Computed values

Calculations on BSbO4 (1 0 0) (space group I-4, #82) (4.8 Å film) with PBEsol yield a calculated min. direct gap of 3.355 eV.

With PBEsol, we obtain for a neutral Al-site vacancy (next to 2 Co, 4 Rh and 2 Ru) in RuRhCoAl3 (space group Amm2, #38) (24-atom cell) an average outward displacement of the defect's nearest neighbors of -0.035 Å and a max. displacement of host atoms of 0.045 Å.

With PBE, we obtain for ZrTi5N6 (1 0 0) (space group C2/m, #12) (13.0 Å film) a mean nearest-neighbor separation of 2.096 Å, an extent of the slab's atomic coordinates along the surface normal of 10.98 Å and a minimum distance between any two atoms of 2.029 Å.

Calculations on Te-site Sb (next to 1 Ti and 2 V) in a sheet of TiVTe4 (1 in 24) with PET-OMat-S (machine-learned potential) yield an energy of substitution of 1.07 eV.

With PBE, we obtain for GeSi4 (1 0 0) (space group C2/m, #12) (16.9 Å film, hydrogen-capped) an ionization potential of 4.66 eV.

Calculations on an isolated sheet of SnPtS4 with PBE yield an electron affinity (EA) of 4.79 eV.

Calculations on Zn2SSe (space group P3m1, #156) with PBEsol yield a lattice parameter a of 3.879 Å and a cell parameter along the c axis of 19.06 Å.

With PBEsol, we obtain for hexagonal close-packed Zr a lattice parameter a of 3.181 Å, a cell parameter along the c axis of 5.124 Å, a mass density of 6.746 g/cm^3, a mean nearest-neighbor separation of 3.152 Å and a minimum distance between any two atoms of 3.152 Å. In experiments on Zr (P63/mmc), a = 3.23, c = 5.14 Å (α) and the density is 6.49 g/cm³ (hexagonal).

Calculations on ScNb2VB4 (0 1 0) (space group Amm2, #38) (5.0 Å film) with PBE yield a surface energy σ of 3.16 J m-2.

With PBE, we obtain for TaNbMoCo9 (space group R3m, #160) (remark: doubtful: it includes the strain energy of another functional's geometry) an E_form of -0.13 eV/atom.

With SevenNet-0 (machine-learned potential), we obtain for a neutral Co-on-Ti antisite defect in TiCrCo4 (space group F-43m, #216) (24-atom cell, from the pure elements) a ΔE_f of 2.13 eV.

Calculations on wurtzite AlAs (10-10) (7.0 Å film) with revPBE (remark: doubtful: it includes the strain energy of another functional's geometry) yield a surface energy σ of 0.59 J m-2.

With PET-MAD-S 1.6 (machine-learned potential), we obtain for Sb-site Pb in BiSbSTe2 (space group R3m, #160) (1 in 7) (remark: doubtful: it includes the strain energy of another functional's geometry) an energy of substitution of -0.77 eV.

Calculations on AlB2-type ZrB2 (11-20) (space group P6/mmm, #191) (7.9 Å film) with PBEsol yield an electronic DOS in a window of about ±0.2 eV centered on the Fermi energy of 0.436 states/eV per atom.

With PBEsol, we obtain for Al-site Fe (next to 4 Ir, 1 Ni and 3 Ru) in RuIr2NiAl4 (space group R-3m, #166) (6.25% Fe) an electronic DOS in a window of about ±0.4 eV centered on the Fermi energy of 0.414 states/eV per atom, a spin polarisation in the vicinity of the Fermi level of -11.16 %, a net spin magnetic moment per cell of 3.507 Bohr magnetons and a maximum atom-resolved spin moment of 2.926 Bohr magnetons.

Calculations on anatase-type ZrO2 (1 1 0) (4.2 Å film) with HSE06@PBE yield an ionization potential of 6.52 eV.

Calculations on SrCa2F6 (1 0 0) (space group I4/mmm, #139) (7.8 Å film) with PET-MAD-S 1.6 (machine-learned potential) yield a surface energy σ of 0.69 J m-2.

With PW91, we obtain for Pt2GeSi (space group Pmn21) an electronic DOS in a window of about ±0.2 eV centered on the Fermi energy of 0.235 states/eV per atom.

With r2SCAN, we obtain for Li6VBr4Cl4 (space group I4/mmm, #139) an E_form of -1.87 eV/atom.

With PET-MAD-S 1.6 (machine-learned potential), we obtain for Ca2WN2 (space group C2/m) an average volume per atom of 16.3 Å3/atom.

Calculations on RuIr (11-20) (space group P-6m2, #187) (5.5 Å film) with PBEsol (remark: doubtful: it includes the strain energy of another functional's geometry) yield a surface energy σ of 3.76 J m-2.

With optB88-vdW+U, we obtain for ilmenite NiTiO3 (remark: not the ground state) a net magnetization of 0.40 μB/atom. Experiment gives NiTiO3 (R-3) a saturation moment per atom of 0.446 μB (in a saturating field, 1.5 K, pulsed-field magnetisation).

Calculations on a neutral Ta-site vacancy in WTaS4 (space group P-6m2, #187) (24-atom cell) with r2SCAN yield an electronic DOS in a window of about ±0.4 eV centered on the Fermi energy of 0.278 states/eV per atom.

Calculations on the (101) surface of AlCu (space group P4/mmm) (10.7 Å film) with EAM (force field) yield a surface energy σ of 1.50 J m-2.

With PW91, we obtain for the (100) surface of In2GaAs3 (space group I-4m2) (6.3 Å film) a calculated band-gap energy of 0.26 eV.

Calculations on WSSe (space group P-3m1, #164) with rSCAN yield a calculated band-gap energy of 0.83 eV. Experiment gives WSSe (P3m1) an optical gap of 1.89 eV (film, 1 layer, 4 K, reflectance contrast and photoluminescence).

With PBE+D3(BJ), we obtain for a neutral vanadium-site vacancy in VMoS2Se2 (space group P3m1, #156) (24-atom cell) an average outward displacement of the defect's nearest neighbors of 0.053 Å and a max. displacement of host atoms of 0.402 Å.

With HSE06, we obtain for a (010)-oriented slab of Y3Sc2InN6 (about 7 Å thick ({110} on the underlying tetragonal axes)) an ionization potential of 3.94 eV.

With r2SCAN, we obtain for IrNiGeSi (1 1 0) (space group Pmm2, #25) (6.8 Å film) an electron work function of 4.73 eV.

With PBE+D3, we obtain for Ga3AsSbP (space group Cm) a directional harmonic mean hole mass ⟨1/m_h*⟩⁻¹ of 0.102 m_0.

Calculations on RuCo2NiSi8 (space group Pmmm, #47) with PBEsol yield an E_form of -0.51 eV/atom.

With r²SCAN+rVV10, we obtain for an isolated sheet of Ca2FeO3Cl (space group P4/nmm, #129) (2 layers) an electron work function of 4.48 eV.